Calculated properties

Within optB88-vdW, Mo substituting for W (Mo<sub>W</sub>) in WC-type WN (1 out of 18) is found to have a DOS near E<sub>F</sub> (about ±0.4 eV) of 0.537 states/eV per atom.

Within GGA-PBEsol, δ′-Ti<sub>2</sub>N(100) surface (film thickness 4.1 Å) is found to have a DOS near E<sub>F</sub> (about ±0.2 eV) of 0.574 states/eV per atom.

Within GGA-PBEsol, PbCl2-type ThS2 (Pnma) is found to have a mean atomic volume of 22 Å³/atom. Measurements on it find a volume of 22.29 Å³/atom (diffraction).

Neutral H in an interstitial position (H<sub>i</sub>) in Hg<sub>2</sub>TeSe (P-4m2) (32-atom cell, chemical potentials of the pure elements) was studied in PET-OMAD-S (machine-learned potential), where its defect formation enthalpy ΔH<sub>f</sub> equals 0.3 eV.

IrPtGe<sub>2</sub>(100) surface (Pmn2<sub>1</sub>) (film thickness 7.3 Å) was studied in SCAN, where its E<sub>vac</sub> − E<sub>F</sub> equals 4.9 eV.

Within GGA-PBE, ZrGeSb (P4/nmm) is found to have a DOS near E<sub>F</sub> (about ±0.2 eV) of 0.344 states/eV per atom.

FeRu<sub>3</sub>Zn<sub>2</sub>Ge<sub>2</sub> (I4mm) was studied in GGA-PBEsol, where its theoretical bandgap equals 0.0 eV.

The (110) surface of SnSiGe2 (I-42d) (8.2 Å film, hydrogen-capped) was studied in GGA-PBEsol, where its electron affinity (EA) equals 3.5 eV.

A neutral Te-site vacancy (V<sub>Te</sub>) in WSTe (P-6m2) (24-atom cell, chemical potentials of the pure elements) was studied in r²SCAN (remark: doubtful: it includes the strain energy of another functional's geometry), where its defect formation enthalpy ΔH<sub>f</sub> equals 1.3 eV.

rutile HfO<sub>2</sub>(100) surface (film thickness 4.9 Å) was studied in PET-MAD-S 1.6 (machine-learned potential), where its E<sub>surf</sub> equals 1.5 J/m2.

A 2D sheet of Si<sub>3</sub>H (Cl substitution at the outermost H sites) was studied in GGA-PBEsol, where its electron affinity (EA) equals 4.9 eV.

Within LDA (VWN), HfSn3S8 (P2/m) is found to have a theoretical energy gap between occupied and unoccupied states of 0.000 eV.

orthorhombic PtGe(001) surface (film thickness 9.1 Å) was studied in r2SCAN+rVV10, where its DOS near E<sub>F</sub> (about ±0.2 eV) equals 0.399 states/eV per atom.

Within LDA, GeCSi<sub>10</sub> (Cm) (remark: doubtful: it includes the strain energy of another functional's geometry) is found to have an enthalpy of mixing ΔH<sub>mix</sub> from the C2/m end members GeSi<sub>5</sub> and CSi<sub>5</sub> of -75.74 meV/atom.

Within rVV10, a neutral P-site vacancy (V<sub>P</sub>) in wurtzite BP (P6<sub>3</sub>mc) (36-atom host supercell, P-rich regime) (remark: doubtful: it includes the strain energy of another functional's geometry) is found to have a defect formation enthalpy ΔH<sub>f</sub> of 5.5 eV.

Within GGA-PBE, trigonal Te (P3<sub>1</sub>21) is found to have a mean atomic volume of 35 Å³/atom. When Te (P3121) is measured, the volume is 33.77 Å³/atom (diffraction).

Within GGA-PBE, Fe substituting for Zn (Fe<sub>Zn</sub>) (site 2 of 2) in MgZn<sub>4</sub>O<sub>5</sub> (Imm2) (dopant: Fe, 25%) (remark: doubtful: the moment doesn't fit the electron count, so bands are partly filled on this k-mesh) is found to have a total spin magnetic moment of the cell of 4.178 Bohr magnetons and a maximum local spin moment of 3.473 Bohr magnetons.

rhombohedral Al2 Ga1 In1 P4 (R3m, #160) was studied in GGA-PBEsol, where its theoretical bandgap equals 1.2 eV.

NaLiO (Pnma) was studied in GGA-PBEsol, where its mean atomic volume equals 10 Å³/atom.

Within PET-OMAD-S (machine-learned potential), Cl substituting for Se (3-fold site) in GeSc2Se2Te2 (R3m) (1 in 8) (remark: doubtful: it includes the strain energy of another functional's geometry) is found to have a substitutional energy of -0.6 eV.

ferruccite (NaBF4) (Cmcm) was studied in r²SCAN, where its calculated density equals 2.662 g/cm^3, its ⟨d<sub>NN</sub>⟩ equals 1.549 Å and its smallest interatomic separation equals 1.405 Å. In the lab, it shows a density of 2.496 g/cm³ (ferruccite).

Within GGA-PBEsol, HfZr<sub>3</sub>C<sub>2</sub>N<sub>2</sub> (Cmmm) (remark: doubtful: it includes the strain energy of another functional's geometry) is found to have an enthalpy of mixing ΔH<sub>mix</sub> from the Cmmm end members HfZr<sub>3</sub>N<sub>4</sub> and HfZr<sub>3</sub>C<sub>4</sub> of -43.30 meV/atom.

tetragonal ZrO<sub>2</sub>(100) surface (film thickness 7.2 Å) was studied in GGA-PBEsol, where its ionization energy equals 6.1 eV.

WRuO<sub>4</sub>(100) surface (Cmmm) (film thickness 10.1 Å) was studied in GGA-PBEsol, where its E<sub>vac</sub> − E<sub>F</sub> equals 5.6 eV.

Within GGA-PBE, NbV<sub>3</sub>O<sub>8</sub> (Cmmm) is found to have a DOS near E<sub>F</sub> (about ±0.4 eV) of 0.433 states/eV per atom, a spin polarisation of the electronic states near the Fermi level of 87.71 % and a maximum local spin moment of 1.042 Bohr magnetons.

Within r²SCAN, In<sub>2</sub>AlBAs<sub>4</sub> (Pmm2) is found to have a mean atomic volume of 23 Å³/atom.

Within WC, Au substituting for Ni (Au<sub>Ni</sub>) in NiAgCu<sub>2</sub>Al<sub>2</sub> (P4mm) (1 out of 4) (remark: doubtful: it includes the strain energy of another functional's geometry) is found to have a substitutional energy of 0.4 eV.

SnZnSe2 (R3m) was studied in PBE+D3(BJ) (remark: without LO-TO splitting), where its top zone-centre optical mode equals 242 cm^-1.

FeNiB<sub>2</sub>(010) surface (P2<sub>1</sub>/m) (film thickness 7.5 Å) was studied in LDA (remark: doubtful), where its electron affinity (EA) equals 5.4 eV.

As substituting for Se (As<sub>Se</sub>) (site 1 of 2) in W<sub>2</sub>SSe<sub>2</sub>Te (P3m1) (1 out of 8) was studied in r2SCAN+D3(BJ), where its cell parameter a equals 3.331 Å, its lattice constant c equals 12.98 Å, its average distance from the impurity site to the 3 nearest atoms equals 2.525 Å and its per-atom volume change ΔV/V<sub>0</sub> equals -0.736 %.

Within r²SCAN, a neutral Sn-on-Ge antisite defect (Sn<sub>Ge</sub>) (next to 3 Si and 1 Sn) in SnSi<sub>7</sub>Ge<sub>8</sub> (I-4m2) (32-atom cell, chemical potentials of the pure elements) is found to have a defect formation enthalpy ΔH<sub>f</sub> of 0.7 eV.

In substituting for Ge (In<sub>Ge</sub>) in Ti<sub>4</sub>AlGeC<sub>2</sub> (P-6m2) (1 out of 4) was studied in LDA, where its cell parameter a equals 3.035 Å, its lattice constant c equals 13.28 Å, its average distance from the impurity site to the 12 nearest atoms equals 2.914 Å and its per-atom volume change ΔV/V<sub>0</sub> equals 1.614 %.